Calculated properties

formula	symmetry	method	V/N [Å³/atom]	observed
monoclinic FeCr2Te4	C2/m, No. 12	DFT-PBE	22.8	-
SrRhSn	P4/nmm	DFT (r2SCAN)	25.9	-
tetragonal Li2SrGeS4	I-42m, No. 121	DFT (r2SCAN)	21.1	volume 20.73 Å³/atom (293 K, diffraction)
tetragonal CsCoP	P4/nmm, No. 129	r2SCAN+rVV10	29.1	-
chalcopyrite CuAlSe2	-	DFT-PBE	22.2	volume 21.54 Å³/atom (diffraction)
orthorhombic ScRu2C2	Pbcm, No. 57	DFT (r2SCAN)	11.3	-
monoclinic HfGeS3	P21/m, No. 11	HSE06+D3	21.1	-
rhombohedral La2CuCrO6	R-3, No. 148	r2SCAN+rVV10	11.6	-